First-principles data

* orthorhombic AlCo₂Tb₂ in Immm, no. 71, (100) surface, slab thickness = 8.1 Å: GGA-PBEsol total magnetic moment per atom 2.4 μB per atom
* PtS₂ (platinum disulphide), neutral Pt-on-S antisite defect (Pt_{S}) in a sheet, supercell size: 36 atoms: vdW-DF-C09 (remark: doubtful) CBM depth below vacuum 4.5 eV
* rhombohedral Ga₂YLaO₆ in R32, no. 155: WC average electron effective mass 0.51 m_e
* Pd2AuSn4 in R-3m, neutral Sn-on-Au antisite, 28-atom cell: GGA-PBEsol average DOS within approximately ±0.4 eV of the Fermi level 0.351 states/eV per atom
* CuAgZnZrSe4 in C2: HSE06 photon energy at which the absorption coefficient reaches 10 μm⁻¹ 2.692 eV, reflectance at 589 nm 28.75 %, RI at 589 nm 3.312, k at 589 nm 0.027, RI at 193 nm 2.020, k at 193 nm 1.691
* tetragonal FeUC₂ in P4/nmm, no. 129, substitutional Lu impurity at the U site (Lu_{U}), on 1 of 8 sublattice sites: PET-OMat-S (machine-learned potential) substitution energy E_sub -0.4 eV
* ScAgSn in P-6m2, (11-20) surface, 7.0 Å film: WC electron work function 4.2 eV
* Au4Al in Cmmm, (010) surface, 4.9 Å film: MS-B86bl (remark: doubtful: it includes the strain energy of another functional's geometry) E_surf 0.9 J/m^2
* orthorhombic SnMn₂S₄ in Cmmm, no. 65, substitutional N impurity at the S site (N_{S}) (5-fold site), on 1 of 16 sublattice sites: HSE06 computed widest gap in the density of states around E_F 1.074 eV, computed HOMO-LUMO gap 0.000 eV
* ZrTiFe2 in P4/mmm, Nb substituting for Ti, 1 in 8: r²SCAN+SOC (remark: doubtful: it includes the strain energy of another functional's geometry) substitution energy E_sub 0.7 eV
* 1T-titanium disulphide, 2D sheet, thickness of 3 layers: MS2 CBM depth below vacuum 5.8 eV
* ZrMg, film with its surfaces parallel to the (001) planes, approximately 10 Å thick, {100} in cubic notation, with silver replacing the outermost magnesium: r²SCAN computed energy gap 0.0 eV
* orthorhombic Ag₂TeS₂Se in Cmc2₁, no. 36: r²SCAN direction-averaged hole mass m_h (harmonic mean) 0.922 m_e
* tetragonal PdPt₄Ru in P4/mmm, no. 123: HSE12 (remark: doubtful: the cells may be in different spin or electronic states, so their differences needn't come from the stated change) V/N 15 Å³ per atom
* matlockite-type BaFI in P4/nmm, O substituting for F, 1 in 8: GGA-PBEsol (remark: doubtful: the moment doesn't fit the electron count, so bands are partly filled on this k-mesh) total magnetization of the cell 0.896 Bohr magnetons, highest spin moment of any atom 0.302 Bohr magnetons
* wurtz-stannite GaCd₂AgS₄, substitutional I impurity at the S site (I_{S}) (site 1 of 3), on 1 of 16 sublattice sites: HSE06 computed widest gap in the density of states around E_F 2.040 eV, computed HOMO-LUMO gap 0.000 eV; vs measured: undoped GaCd2AgS4 (Pmn21): band gap 2.15 eV (300 K)